| formula | symmetry | case | method | remark | result | experiment |
|---|---|---|---|---|---|---|
| NaRuF6 | R-3 | biaxially strained by +1% in the (0001) plane, cell otherwise fixed | PBEsol+DMFT | - | largest lasting moment of a d shell in the paramagnet 2.561 μB; largest instantaneous moment of a d shell 2.800 μB | - |
| Mo<sub>3</sub>W<sub>2</sub>Ru | P4/mmm | - | DFT (PBEsol) | - | bulk modulus 296 GPa | - |
| Mg3Y4Al | P4/mmm | - | HSE06 hybrid DFT | - | volume 26.6 Å³ per atom | - |
| In<sub>2</sub>AlN<sub>2</sub>Sb | P3m1 | - | HSE06 hybrid DFT | - | lowest optical phonon at the zone centre (negative if imaginary) 30.03 cm⁻¹ | - |
| Au5Ag | P-62m | - | HSE06 hybrid DFT | - | density of states within about 0.2 eV of the Fermi level 0.241 states/eV per atom | - |
| Sc<sub>3</sub>NiZn<sub>2</sub> | P4/mmm | - | PET-OMat-S (machine-learned potential) | - | formation energy -0.42 eV per atom | - |
| Cs4BeAs2 | R-3m | - | r2SCAN meta-GGA | - | calculated smallest direct gap 1.506 eV | - |
| PbTe | P6<sub>3</sub>/mmc | - | DFT (PBEsol) | without LO-TO splitting | highest zone-center phonon 108 cm⁻¹ | PbTe (Fm-3m): highest zone-centre phonon = 31.69 cm⁻¹ (300 K, zone-centre TO phonon) |